When YRbS2 (No. 166) is calculated with PET-OMAD-S (machine-learned potential), the shear modulus (Hill average) is 27.22 GPa, the Young's modulus (Hill average) is 67.79 GPa, the elastic constant C11 is 86.39 GPa, the elastic constant C12 is 23.78 GPa, the elastic constant C13 is 25.30 GPa and the elastic constant C33 is 78.00 GPa. We ran PET-MAD-S 1.6 (machine-learned potential) on ScBaGeH (No. 187) and found that its shear modulus (Hill average) is 31.35 GPa, its Young's modulus (Hill average) is 77.38 GPa, its Poisson's ratio (Hill average) is 0.234, its longitudinal speed of sound in a polycrystal is 4.415 km/s, its transverse speed of sound in a polycrystal is 2.601 km/s and its elastic Debye temperature is 302.1 K. When MoHfN2 (No. 187) is calculated with PET-OMAD-S (machine-learned potential), the shear modulus (Hill average) is 125.2 GPa, the Young's modulus (Hill average) is 327.5 GPa, the elastic constant C11 is 439.1 GPa, the elastic constant C12 is 194.9 GPa, the elastic constant C13 is 209.4 GPa and the elastic constant C33 is 459.1 GPa. When MgGeN2 (No. 160) is calculated with PET-OMAD-S (machine-learned potential), the shear modulus (Hill average) is 65.26 GPa, the Young's modulus (Hill average) is 169.0 GPa, the elastic constant C11 is 249.1 GPa, the elastic constant C12 is 98.43 GPa, the elastic constant C13 is 61.10 GPa and the elastic constant C33 is 294.5 GPa. We ran DFT (PBEsol) on ZnLi2Ge (No. 216) and found that its shear modulus (Hill average) is 44.02 GPa, its Young's modulus (Hill average) is 104.1 GPa, its elastic constant C11 is 86.96 GPa, its elastic constant C12 is 38.56 GPa, its elastic constant C44 is 65.67 GPa and its Poisson's ratio (Hill average) is 0.183. We ran DFT (LDA) on rock salt PbTe and found that its shear modulus (Hill average) is 29.37 GPa, its Young's modulus (Hill average) is 73.37 GPa, its elastic constant C11 is 137.5 GPa, its elastic constant C12 is 4.37 GPa and its elastic constant C44 is 15.74 GPa. Experiment gives it a shear modulus of 21.1 GPa (300 K, ultrasonic pulse-echo), a Young's modulus of 58 GPa, a C11 of 105.3 GPa (altaite, 298 K), a C12 of 7.68 GPa (rock salt, single crystal) and a C44 of 13.44 GPa (303.2 K, measured by Houston et al.). We ran SevenNet-l3i5 (machine-learned potential) on Tc (No. 225) and found that its shear modulus (Hill average) is 53.77 GPa, its Young's modulus (Hill average) is 152.1 GPa, its elastic constant C11 is 350.9 GPa, its elastic constant C12 is 266.1 GPa, its elastic constant C44 is 63.02 GPa and its Poisson's ratio (Hill average) is 0.414. In experiments on Tc (hcp, P63/mmc), the shear modulus is 124 GPa (polycrystal, 78 K), the Young's modulus is 322 GPa (polycrystal, 298 K) and the Poisson's ratio is 0.309 (polycrystal, 298 K). We ran DFT (PBEsol) on cubic BP (20 GPa) and found that its shear modulus (Hill average) is 185.0 GPa, its Young's modulus (Hill average) is 441.7 GPa, its elastic constant C11 is 430.2 GPa, its elastic constant C12 is 145.5 GPa and its elastic constant C44 is 220.5 GPa. In experiments on BP (F-43m) at ambient pressure, the shear modulus is 136 GPa, the Young's modulus is 324 GPa, the C12 is 83 GPa (single crystal, picosecond interferometry at room temperature) and the C44 is 160 GPa (293 K). In experiments on BP (zincblende, F-43m) at ambient pressure, the C11 is 315 GPa. We ran PET-OMAD-S+D3(BJ) (machine-learned potential) on BaCl2 (No. 225) (lattice parameters set to SrCl2 values) and found that its shear modulus (Hill average) is 8.26 GPa, its Young's modulus (Hill average) is 23.77 GPa, its elastic constant C11 is 85.10 GPa, its elastic constant C12 is 54.56 GPa, its elastic constant C44 is 5.33 GPa and its Poisson's ratio (Hill average) is 0.439. When CdMgO2 (No. 123) is calculated with PET-OMAD-S (machine-learned potential), the shear modulus (Hill average) is 70.12 GPa, the Young's modulus (Hill average) is 181.9 GPa, the highest zone-centre vibration of the computed cell is 503.9 cm⁻¹, the energy of mixing from CdO and MgO in the Fm-3m structure is 129.0 meV/atom, the Poisson's ratio (Hill average) is 0.297 and the longitudinal speed of sound in a polycrystal is 6.327 km/s. We ran MACE-MPA-0 (machine-learned potential) on cubic antiperovskite AlLa3N (lattice parameters set to La3InN values) and found that its shear modulus (Hill average) is 32.33 GPa, its Young's modulus (Hill average) is 81.27 GPa, its elastic constant C11 is 99.13 GPa, its elastic constant C12 is 34.00 GPa, its elastic constant C44 is 32.18 GPa and its Poisson's ratio (Hill average) is 0.257. When cubic TaKO3 (6 GPa) is calculated with PET-OMAD-S (machine-learned potential), the shear modulus (Hill average) is 127.6 GPa, the Young's modulus (Hill average) is 320.4 GPa, the elastic constant C11 is 485.2 GPa, the elastic constant C12 is 84.83 GPa, the elastic constant C44 is 93.63 GPa and the Poisson's ratio (Hill average) is 0.255. Experimentally, TaKO3 (Pm-3m) at ambient pressure has a shear modulus of 124 GPa, a Young's modulus of 316 GPa, a C44 of 107.1 GPa and a Poisson's ratio of 0.27. Experimentally, TaKO3 (cubic, Pm-3m) at ambient pressure has a C11 of 431 GPa (single crystal, 298 K) and a C12 of 103 GPa (single crystal, 298 K). When Al3NiRhRu (No. 99) is calculated with PET-OMAD-S (machine-learned potential), the shear modulus (Hill average) is 100.7 GPa, the Young's modulus (Hill average) is 255.2 GPa, the elastic constant C11 is 284.4 GPa, the elastic constant C12 is 140.5 GPa, the elastic constant C13 is 117.2 GPa and the elastic constant C33 is 322.7 GPa. We ran DFT (PBEsol) on ilmenite SnCdO3 (No. 148) and found that its shear modulus (Hill average) is 45.38 GPa, its Young's modulus (Hill average) is 123.2 GPa, its elastic constant C11 is 259.6 GPa, its elastic constant C12 is 138.1 GPa and its elastic constant C13 is 95.18 GPa. We ran PET-OMat-S (machine-learned potential) on BiFeV (No. 216) and found that its shear modulus (Hill average) is 25.50 GPa, its Young's modulus (Hill average) is 72.25 GPa, its elastic constant C11 is 239.1 GPa, its elastic constant C12 is 96.62 GPa, its elastic constant C44 is 10.63 GPa and its Poisson's ratio (Hill average) is 0.416. We ran DFT (PBEsol) on AlScN2 (No. 123) and found that its shear modulus (Hill average) is 177.7 GPa, its Young's modulus (Hill average) is 422.7 GPa, its elastic constant C11 is 487.2 GPa, its elastic constant C12 is 65.12 GPa and its elastic constant C13 is 133.3 GPa. When Ag2CdS2 (No. 164) is calculated with DFT (PBEsol), the shear modulus (Hill average) is 10.71 GPa, the Young's modulus (Hill average) is 30.79 GPa, the elastic constant C11 is 91.40 GPa, the elastic constant C12 is 87.19 GPa, the elastic constant C13 is 69.11 GPa and the elastic constant C33 is 107.9 GPa. When BV2 (No. 164) is calculated with PET-OMAD-S (machine-learned potential), the shear modulus (Hill average) is 55.39 GPa, the Young's modulus (Hill average) is 151.5 GPa, the elastic constant C11 is 336.8 GPa, the elastic constant C12 is 113.6 GPa, the elastic constant C13 is 114.5 GPa and the elastic constant C33 is 360.5 GPa. When Zn2SSe (P-4m2) (+4.5% biaxial strain in the (001) plane) is calculated with DFT (PBEsol), the shear modulus (Hill average) is 30.08 GPa, the Young's modulus (Hill average) is 77.68 GPa, the elastic constant C11 is 110.0 GPa, the elastic constant C12 is 31.09 GPa and the elastic constant C13 is 51.68 GPa. When Ru2TiTa (No. 123) is calculated with MACE-MPA-0 (machine-learned potential), the shear modulus (Hill average) is 58.76 GPa, the Young's modulus (Hill average) is 162.2 GPa, the elastic constant C11 is 324.5 GPa, the elastic constant C12 is 159.5 GPa, the elastic constant C13 is 203.1 GPa and the elastic constant C33 is 249.2 GPa. We ran DFT (PBEsol) on B1 AgBr (6 GPa) and found that its shear modulus (Hill average) is 12.18 GPa, its Young's modulus (Hill average) is 34.84 GPa, its elastic constant C11 is 136.4 GPa, its elastic constant C12 is 56.46 GPa and its elastic constant C44 is 3.87 GPa. In experiments on AgBr (Fm-3m) at ambient pressure, the Young's modulus is 25.3 GPa. In experiments on AgBr (bromyrite, Fm-3m) at ambient pressure, the C44 is 7.2 GPa (single crystal, 299 K). In experiments on AgBr (cubic, Fm-3m) at ambient pressure, the C11 is 56.3 GPa (single crystal, 298 K). In experiments on AgBr (rock-salt, Fm-3m) at ambient pressure, the C12 is 33 GPa (single crystal, 300 K). In experiments on AgBr (rocksalt, Fm-3m) at ambient pressure, the shear modulus is 9 GPa. When AlGaBAs3 (No. 156) is calculated with DFT (PBEsol), the shear modulus (Hill average) is 50.15 GPa, the Young's modulus (Hill average) is 125.1 GPa, the elastic constant C11 is 146.5 GPa, the elastic constant C12 is 44.45 GPa and the elastic constant C13 is 42.17 GPa. When Y4SbP3 (No. 221) is calculated with PET-OMAD-S (machine-learned potential), the shear modulus (Hill average) is 50.53 GPa, the Young's modulus (Hill average) is 127.6 GPa, the highest zone-centre vibration of the computed cell is 241.0 cm⁻¹, the energy of mixing from YSb and YP in the Fm-3m structure is 88.25 meV/atom, the Poisson's ratio (Hill average) is 0.263 and the longitudinal speed of sound in a polycrystal is 5.619 km/s. We ran PET-OMat-S (machine-learned potential) on TaRhCo2 (P4/mmm) and found that its shear modulus (Hill average) is 134.6 GPa, its Young's modulus (Hill average) is 340.2 GPa, its elastic constant C11 is 367.8 GPa, its elastic constant C12 is 196.8 GPa, its elastic constant C13 is 172.5 GPa and its elastic constant C33 is 344.6 GPa. When ZrHf3C4 (No. 221) is calculated with PET-OMAD-S (machine-learned potential), the shear modulus (Hill average) is 152.9 GPa, the Young's modulus (Hill average) is 373.3 GPa, the highest zone-centre vibration of the computed cell is 554.0 cm⁻¹, the energy of mixing from ZrC and HfC in the Fm-3m structure is 3.421 meV/atom, the Poisson's ratio (Hill average) is 0.221 and the longitudinal speed of sound in a polycrystal is 6.139 km/s. We ran PET-OMAD-S (machine-learned potential) on β-HgS (No. 216) and found that its shear modulus (Hill average) is 13.85 GPa, its Young's modulus (Hill average) is 38.51 GPa, its elastic constant C11 is 67.40 GPa, its elastic constant C12 is 53.93 GPa, its elastic constant C44 is 22.35 GPa and its highest zone-centre vibration of the computed cell is 269.6 cm⁻¹. In experiments on it, the C11 is 81.3 GPa (cubic), the C12 is 62.2 GPa (β, 300 K) and the C44 is 26.4 GPa (cubic). We ran PET-OMAD-S (machine-learned potential) on MoTaN2 (No. 187) and found that its shear modulus (Hill average) is 203.7 GPa, its Young's modulus (Hill average) is 508.0 GPa, its elastic constant C11 is 525.1 GPa, its elastic constant C12 is 212.8 GPa, its elastic constant C13 is 212.2 GPa and its elastic constant C33 is 716.4 GPa. We ran SevenNet-l3i5 (machine-learned potential) on Al3NiPtCo (No. 99) and found that its shear modulus (Hill average) is 38.17 GPa, its Young's modulus (Hill average) is 107.0 GPa, its elastic constant C11 is 211.9 GPa, its elastic constant C12 is 163.9 GPa, its elastic constant C13 is 172.2 GPa and its elastic constant C33 is 189.8 GPa. When ZnMgO2 (No. 160) (uniaxial strain ∥ [11-20]: +0.75%) is calculated with DFT (PBEsol), the shear modulus (Hill average) is 42.09 GPa, the Young's modulus (Hill average) is 114.1 GPa, the energy relative to the unstrained cell is 0.165 meV/atom, the uniaxial stress, positive in tension is 0.852 GPa and the Poisson's ratio (Hill average) is 0.355. We ran MACE-MPA-0 (machine-learned potential) on Co2RhNb (No. 123) and found that its shear modulus (Hill average) is 112.0 GPa, its Young's modulus (Hill average) is 291.9 GPa, its elastic constant C11 is 373.8 GPa, its elastic constant C12 is 207.6 GPa, its elastic constant C13 is 189.9 GPa and its elastic constant C33 is 316.2 GPa. We ran PET-OMAD-S (machine-learned potential) on Al4As3P (P-43m) and found that its shear modulus (Hill average) is 37.09 GPa, its Young's modulus (Hill average) is 94.75 GPa, its highest zone-centre vibration of the computed cell is 390.8 cm⁻¹, its energy of mixing from AlAs and AlP in the F-43m structure is 3.762 meV/atom, its Poisson's ratio (Hill average) is 0.277 and its Vickers hardness (empirical estimate) is 5.601 GPa. When SnGeO4 (No. 65) is calculated with DFT (PBEsol), the shear modulus (Hill average) is 104.6 GPa, the Young's modulus (Hill average) is 269.1 GPa, the Poisson's ratio (Hill average) is 0.287, the longitudinal speed of sound in a polycrystal is 7.307 km/s and the transverse speed of sound in a polycrystal is 3.997 km/s.